First-principles data

formula; space group; system; functional; remark; result; experimental value
dhcp Ag; -; palladium substitutional (site 1 of 2), 1 in every 36 substituted; LDA; doubtful; substitution energy E_sub -0.17 eV; -
orthorhombic AgInS2(0 1 0) surface; -; 8.2 Å thick film; WC; doubtful: it includes the strain energy of another functional's geometry; surface energy γ 0.38 J/m²; -
ordered In0.75Ga0.25Te; I422, no. 97; -; LDA; doubtful: it includes the strain energy of another functional's geometry; heat of formation -0.16 eV atom⁻¹; -
Al2CS; P3m1, no. 156; -; PBEsol; -; "reciprocal of the direction-averaged inverse hole effective mass 0.525 m₀; G_VRH 59.12 GPa; Hill Young's modulus EH 147.3 GPa; c11 221.8 GPa; c12 69.77 GPa"; -
GaH3; Fd-3m, no. 227; -; PET-OMat-S (machine-learned potential); -; "G_VRH 26.37 GPa; Hill Young's modulus EH 61.35 GPa; c11 58.46 GPa; c12 16.29 GPa; c44 30.63 GPa"; -
chalcopyrite CuInS2(1 1 0) surface; -; 7.9 Å thick film; PBE; -; calculated Eg 0.65 eV; bulk CuInS2 (chalcopyrite, I-42d): band gap = 1.53 eV
Sr3As4(0 1 0) surface; Fdd2, no. 43; 13.3 Å thick film; WC; -; ionization potential 3.37 eV; -
In5GaN3As3; P31m, no. 157; -; RPBE; -; D(E) averaged from about 0.4 eV below to about 0.4 eV above EF 0.202 states/eV per atom; -
InAlO3; C2/m, no. 12; -; PBEsol; -; CBM effective mass 0.29 m₀; -
LiMg7; P-6m2; Si substituting for Mg (site 1 of 4), 1 in 28; PBEsol; doubtful; substitution energy E_sub 0.26 eV; -
AgCuNiSn; Pm, no. 6; substitutional indium impurity at the silver site (next to 2 Ag, 2 Cu, 4 Ni and 4 Sn), dopant: In, 12.5%; PBEsol; -; "lattice parameter a 5.121 Å; length of lattice vector b 4.290 Å; length of lattice vector c 5.488 Å; ⟨dNN⟩ (dopant site, 12-fold coordination) 2.847 Å; ΔV_atom/V_atom 1.747 %"; -
InGaS3(11-20) surface; R3c, no. 161; 6.4 Å thick film; r2SCAN; -; "average nearest-neighbor distance 2.318 Å; slab thickness between the outermost nuclei 5.766 Å; smallest interatomic separation 2.196 Å"; -
NiAuSn2(11-20) surface; P-3m1, no. 164; 12.5 Å thick film; MACE-MPA-0 (machine-learned potential); -; surface energy γ 0.78 J/m²; -
Fe2Co(0 1 0) surface; Fmmm, no. 69; 4.0 Å thick film; PBEsol; -; "D(E) averaged from about 0.2 eV below to about 0.2 eV above EF 0.874 states/eV per atom; spin polarisation in the vicinity of the Fermi level -52.06 %; highest spin magnetic moment among all atomic sites 2.649 μ_B"; -
rutile TiO2(1 0 0) surface; -; 9.2 Å thick film; RPBE; -; ionization potential 7.54 eV; TiO2 (P42/mnm): ionisation energy = 8.2 eV ((110) face)
TiHfCN; P4/mmm; (110) surface, 4.5 Å film; LDA; doubtful: it includes the strain energy of another functional's geometry; surface energy γ 2.01 J/m²; -
ordered MnS0.5Te0.5(11-20) surface; R3m, no. 160; 4.2 Å thick film; PBEsol; -; highest spin magnetic moment among all atomic sites 4.746 μ_B; -
ZrPtSi; F-43m, no. 216; neutral lithium interstitial, 24-atom supercell, elemental reference states; r2SCAN; doubtful: it includes the strain energy of another functional's geometry; defect formation enthalpy ΔHf 0.90 eV; -
CdHfO3(0 0 1) surface; C2/m, no. 12; 21.2 Å thick film; PBE; -; ionization potential 6.15 eV; -
Ti2O3(0001) surface; R-3c, no. 167; 6.9 Å thick film; PBEsol+D3(BJ); -; calculated Eg 0.00 eV; bulk Ti2O3 (R-3c): band gap = 0.1 eV
TaB(0 0 1) surface; Cmcm, no. 63; 7.9 Å thick film; PBE; -; D(E) averaged from about 0.2 eV below to about 0.2 eV above EF 0.246 states/eV per atom; -
Ga3PAsSb; P3m1; Bi substituting for Sb, 1 in 4; PBEsol; -; substitution energy E_sub 0.57 eV; -
β-Si3N4(0001) surface; -; 7.3 Å thick film; LDA; -; EA 4.15 eV; Si3N4 (amorphous): electron affinity = 2 eV
HfBiZn(1 1 0) surface; P4/mmm, no. 123; 9.1 Å thick film; PBE; doubtful: the cells may differ in a second way, such as a distortion that only some of them made, so their differences needn't come from the stated change; D(E) averaged from about 0.2 eV below to about 0.2 eV above EF 0.532 states/eV per atom; -
InGa2As3; Cmc21; (110) surface, 8.0 Å film; PBE+D3(BJ); -; ionization potential 5.10 eV; -
SiGe3C2O4; C2; -; MACE-MPA-0+D3(BJ) (machine-learned potential); -; mean atomic volume 12.4 Å^3/atom; -
α-Fe(1 1 0) surface; -; 5.9 Å thick film; PBE; -; net spin moment 2.47 μ_B/atom; -
AlB2-type TaB2(11-20) surface; -; 6.2 Å thick film; rev-vdW-DF2; doubtful: it includes the strain energy of another functional's geometry; surface energy γ 2.71 J/m²; -
LiI; Fm-3m, no. 225; -; PBEsol; -; heat of formation -1.39 eV atom⁻¹; formation enthalpy = -270.41 kJ/mol (298.15 K)
HfZr2N3; P-3m1, no. 164; substitutional fluorine impurity at the nitrogen site (next to 3 Hf and 3 Zr), 1 in every 12 substituted; PBEsol; -; D(E) averaged from about 0.4 eV below to about 0.4 eV above EF 0.337 states/eV per atom; -
TaTiAl8; P2/m, no. 10; -; PET-OMAD-S (machine-learned potential); -; bulk elastic modulus 97 GPa; -
chalcopyrite MgSiAs2(1 1 0) surface; -; 10.5 Å thick film; r2SCAN; doubtful: it includes the strain energy of another functional's geometry; surface energy γ 0.75 J/m²; -